PBE gives Ba2ZnBiSb (Ima2) an energy of mixing ΔE_mix (reference states: Ba2ZnBi2 and Ba2ZnSb2, both in space group Ibam) of 2.097 meV per atom.

PBE predicts that Sb_Ge in trigonal GeSi4C5 (P3m1, No. 156) (site fraction 1/4) (remark: doubtful) has a substitutional energy of 3.26 eV.

HSE06 predicts that monoclinic La3YO6 (Pm, No. 6) has a computed widest gap in the density of states around E_F of 5.340 eV and a computed HOMO-LUMO energy gap ΔE_HL of 5.340 eV.

r2SCAN gives marcasite-type RuP2 (Pnnm) a computed widest gap in the density of states around E_F of 0.643 eV and a computed HOMO-LUMO energy gap ΔE_HL of 0.643 eV. As measured, RuP2 (Pnnm) has an optical gap of 0.8 eV (298 K).

PBE predicts that V_O^{0} (next to 1 Al and 1 Nb) in tetragonal Pb4Al2TaNbO12 (I4/mmm, No. 139) (40-atom supercell) has an average outward displacement of the defect's nearest neighbors of 0.181 angstrom and a max. displacement of host atoms of 0.187 angstrom.

PBE predicts that the (10-10) surface plane of hexagonal HfMoP (P-62m, No. 189) (film thickness 12.0 Å) (remark: doubtful: the k-mesh, or the interpolation on it, may be too coarse) has an electronic DOS in a window of about ±0.2 eV centered on the Fermi energy of 0.563 states/eV per atom.

rSCAN gives Cl substituting for S (next to 3 W) in NbWS4 (P-6m2) (under +3% of biaxial strain in the (0001) plane, 25% Cl) an electronic DOS in a window of about ±0.4 eV centered on the Fermi energy of 0.734 states/eV per atom.

rev-vdW-DF2 predicts that Ge2BiSb3Te8 (Cm) (remark: doubtful: the gap is so narrow that the bands may be inverted) has a direction-averaged hole mass m_h (harmonic mean) of 0.327 m_0.

r2SCAN gives Mo2ZrTi2N5 (C2/m) an electronic DOS in a window of about ±0.4 eV centered on the Fermi energy of 0.414 states/eV per atom.

PBE0@PBE predicts that the (110) surface plane of thortveitite-type Y2Si2O7 (film thickness 5.4 Å) has a computed band gap of 6.13 eV.

PBE gives monoclinic Sc4InN5 (C2/m, No. 12) a direction-averaged hole mass m_h (harmonic mean) of 0.515 m_0.

r2SCAN gives the (110) surface plane of monoclinic TaTiAl8 (P2/m, No. 10) (film thickness 5.1 Å) (remark: doubtful: it includes the strain energy of another functional's geometry) a surface formation energy of 1.32 J m-2.

r2SCAN+rVV10 gives a 2D sheet of 3R-MoS2 (R3m, No. 160) (3-layer) (remark: doubtful) a CBM effective mass of 0.73 m_0.

PBE predicts that the (11-20) surface plane of hexagonal KCaCO3F (P-6m2, No. 187) (film thickness 7.7 Å) has an electron affinity χ of 1.86 eV.

HSEsol predicts that the (11-20) surface plane of rhombohedral GeS (R3m, No. 160) (film thickness 7.5 Å) (remark: doubtful: the cells may differ in a second way, such as a distortion that only some of them made, so their differences needn't come from the stated change) has a computed direct gap E_g,dir of 1.398 eV. In experiments on bulk GeS (Pnma), the smallest direct gap is 1.6 eV (single crystal, room-temperature absorption).

PBEsol predicts that tetragonal Zn4SSeTe2 (P-42m, No. 111) has a computed widest gap in the density of states around E_F of 0.895 eV and a computed HOMO-LUMO energy gap ΔE_HL of 0.895 eV.

GFN1-xTB (tight binding) predicts that cubic Si4Ge3C (P-43m, No. 215) has an electronic DOS in a window of about ±0.4 eV centered on the Fermi energy of 0.168 states/eV per atom, a G_H of 46.68 GPa, a Young's modulus E in the Hill approximation of 121.1 GPa, an energy of mixing ΔE_mix (reference states: SiGe and SiC, both in space group F-43m) of 138.2 meV per atom, a Poisson's ratio (Hill) of 0.297 and a Vickers hardness predicted by an empirical model of 7.049 GPa.

PBE predicts that a neutral S vacancy in a sheet of HfS2 (36-atom cell) has a work function of 5.86 eV.

SevenNet-0+D3(BJ) (machine-learned potential) predicts that a 2D sheet of 1T-SnS2 (3-layer) has a cleaving energy of 0.29 J m-2.

PBEsol predicts that monoclinic Au2P3 (C2/m, No. 12) has an E_form of -0.12 eV per atom. When it is measured, the formation enthalpy is -97.5 kJ/mol, or -0.202 eV/atom (one of two discordant reported values).

PBE gives the (100) surface plane of monoclinic Pt2Ni3 (C2/m, No. 12) (film thickness 3.7 Å) an average nearest-neighbor distance ⟨d_NN⟩ of 2.532 angstrom, a separation of the film's two opposite outermost atomic planes of 2.760 angstrom and a shortest nearest-neighbor distance of 2.520 angstrom.

LDA gives HfCl4 (P2/c) (remark: doubtful: it includes the strain energy of another functional's geometry) an E_form of -2.04 eV per atom. As measured, it has a formation enthalpy of -233.9 kcal/mol.

r2SCAN+SOC gives Au_Cu in trigonal CuZnS2 (P3m1, No. 156) (biaxial ε_∥ = +2% on (0001), doping level 1/9) an electronic DOS in a window of about ±0.4 eV centered on the Fermi energy of 0.483 states/eV per atom.

PBEsol gives Pd4S (P-421c) an average volume per atom of 14.5 Å3/atom.